Calculated properties

compound & symmetry & case & method & remark & maximum zone-center phonon frequency (no LO-TO splitting) [cm^-1] & measured \\
\hline
ordered Cs$_{1.5}$K$_{0.5}$AuAs$_{0.5}$P$_{0.5}$ & Pm, monoclinic & - & PBEsol & without LO-TO splitting & 296 & - \\
SrCaAgAs & F-43m, cubic & - & PBEsol & without LO-TO splitting & 158 & - \\
rhombohedral SrUO$_{4}$ & - & - & r2SCAN & without LO-TO splitting & 688 & - \\
IrCd$_{2}$ & Fm-3m, cubic & in the unit cell of IrIn$_{2}$ & PBEsol & without LO-TO splitting & 143 & - \\
tetragonal rutile SnO$_{2}$ & - & (100) plane strained biaxially by -3.6% & rigid-ion Morse (force field) & without LO-TO splitting & 888 & unstrained SnO2 (rutile, P42/mnm): highest zone-centre phonon 779.5 cm⁻¹ (powder, 80 K, Raman spectroscopy) \\
Ga2NP & R3m & - & r2SCAN & without LO-TO splitting & 640 & - \\
ordered Cd$_{0.6}$Zn$_{0.4}$S$_{0.8}$Se$_{0.2}$ & R3m, rhombohedral & -1% uniaxial deformation along [11-20] & r2SCAN & without LO-TO splitting & 334 & - \\
NaBaTeF & P4/nmm & - & N12 & without LO-TO splitting & 253 & - \\
Co$_{3}$Ga$_{2}$Ge & Cmmm, orthorhombic & applied [100]–[001] shear of +3.6% & MACE-MPA-0 (machine-learned potential) & without LO-TO splitting & 252 & - \\
baddeleyite-type TiO$_{2}$ & P2$_{1}$/c, monoclinic & - & r2SCAN & without LO-TO splitting & 795 & TiO2 (rutile, P42/mnm): highest zone-centre phonon 24.78 THz (B2g mode, Raman scattering) \\
VMnRu2 & P4/mmm & - & HSE06 & without LO-TO splitting & 294 & - \\
MgAg2SiSe4 & I-42m & - & PBEsol & without LO-TO splitting & 402 & - \\
TaCrSiC$_{3}$ & P3m1, trigonal & - & r2SCAN & without LO-TO splitting & 732 & - \\
Sc$_{2}$CH$_{2}$ & P-3m1, trigonal & (0001) plane strained biaxially by -0.5% & PBEsol & without LO-TO splitting & 1146 & - \\
CuGa3As2Te2 & P-4m2 & - & r2SCAN & without LO-TO splitting & 258 & - \\
HfRuNiSi$_{2}$ & I-4m2, tetragonal & - & MACE-MPA-0 (machine-learned potential) & without LO-TO splitting & 476 & - \\